First-principles data

Calculations on InCrBF₆ [P1] (UUD spin structure) with DFT-HSE06 yield a net magnetic moment μ of 0.1 μB/atom.
With DFT (LDA), we obtain for UZn₂Ge₂ [I4/mmm] a net magnetic moment μ of 0.4 μB/atom.
With SCAN+rVV10, we obtain for UPdAs₂ [P4/nmm] a net magnetic moment μ of 0.4 μB/atom.
With DFT-PBEsol, we obtain for Co₂Ag₃Ir₃ [Amm2] a net magnetic moment μ of 0.5 μB/atom.
Calculations on Co₃CuIn₂ [P3m1] (under an applied pressure of 4.5 GPa) with DFT-r2SCAN yield a net magnetic moment μ of 0.9 μB/atom.
Calculations on Ba₃Ta₂CrO₉ [P3̄m1] with MN12-SX yield a net magnetic moment μ of 0.1 μB/atom.
With DFT-PBEsol, we obtain for VPt₃ [P6₃/mmc] (ferromagnetically ordered) a net magnetic moment μ of 0.1 μB/atom. In the lab, VPt3 (Pm-3m) shows a saturation moment per atom of 0.025 μB (4.2 K, high-field magnetization to 150 kOe).
With DFT-PBEsol, we obtain for GdPd₂P₂ [I4/mmm] (lattice parameters set to GdNi₂P₂ values) a net magnetic moment μ of 1.4 μB/atom.